{"compound": "TiMoN2 (titanium molybdenum nitride)", "space_group": "P3m1", "system": "-2% biaxial strain in the (0001) plane", "method": "PET-OMat-S (machine-learned potential)", "volume per atom [A^3/atom]": 9.6}
{"compound": "intermetallic Fe4Co3Pd", "space_group": "P4/mmm", "system": "P4/mmm order with 33% unlike pairs", "method": "EAM (force field)", "volume per atom [A^3/atom]": 11.8}
{"compound": "Al2NP", "space_group": "P-6m2", "method": "PBE+D3(BJ)", "volume per atom [A^3/atom]": 16.0}
{"compound": "TaNbV2O10 (tantalum niobium vanadium oxide)", "space_group": "P4", "method": "DFT-PBEsol", "volume per atom [A^3/atom]": 13.2}
{"compound": "intermetallic Au7In3Sn2Bi3", "space_group": "P3m1", "system": "-1.5% biaxial strain in the (0001) plane", "method": "DFT-PBE", "volume per atom [A^3/atom]": 25.3}
{"compound": "NiAs-type CrSe", "space_group": "P63/mmc", "method": "DFT-PBEsol", "remark": "not the ground state", "volume per atom [A^3/atom]": 17.1, "observed": "volume 17.69 Å³/atom (diffraction)"}
{"compound": "intermetallic IrPtCoAl3", "space_group": "P4mm", "method": "PET-OMat-S (machine-learned potential)", "volume per atom [A^3/atom]": 13.4}
{"compound": "Ge2SeTe", "space_group": "Cm", "system": "+1% biaxial strain in the (010) plane", "method": "DFT (LDA)", "volume per atom [A^3/atom]": 24.1}
{"compound": "Ta2Nb3CN4", "space_group": "Amm2", "method": "PET-OMat-S (machine-learned potential)", "volume per atom [A^3/atom]": 11.2}
{"compound": "NbAs (niobium arsenide)", "space_group": "I41md", "system": "+3% biaxial strain in the (100) plane", "method": "DFT-PBE", "volume per atom [A^3/atom]": 18.3, "observed": "unstrained NbAs (I41md): volume 17.39 Å³/atom (diffraction)"}
{"compound": "ZrMoN2 (zirconium molybdenum nitride)", "space_group": "P-3m1", "method": "DFT-PBEsol", "volume per atom [A^3/atom]": 10.9}
{"compound": "CaO6PbTiZr", "space_group": "Pmm2", "method": "DFT-PBEsol", "volume per atom [A^3/atom]": 13.3}
{"compound": "N2OTi2", "space_group": "Cmc21", "system": "-1% biaxial strain in the (100) plane", "method": "DFT-r2SCAN", "volume per atom [A^3/atom]": 16.2}
{"compound": "L12 Fe3Pd", "space_group": "Pm-3m", "system": "at 3 GPa", "method": "DFT-PBE", "volume per atom [A^3/atom]": 12.7, "observed": "Fe3Pd (Pm-3m) at ambient pressure: volume 13.91 Å³/atom (diffraction)"}
{"compound": "FeNi3B2 (iron nickel boride)", "space_group": "Fmm2", "system": "+3% uniaxial strain along [010]", "method": "DFT-PBEsol", "remark": "not the ground state", "volume per atom [A^3/atom]": 8.7}
{"compound": "Na6Sn2S7 (sodium tin sulfide)", "space_group": "C2/c", "system": "-2.25% biaxial strain in the (100) plane", "method": "PET-OMAD-S (machine-learned potential)", "volume per atom [A^3/atom]": 24.1, "observed": "unstrained Na6Sn2S7 (C2/c): volume 24.72 Å³/atom (diffraction)"}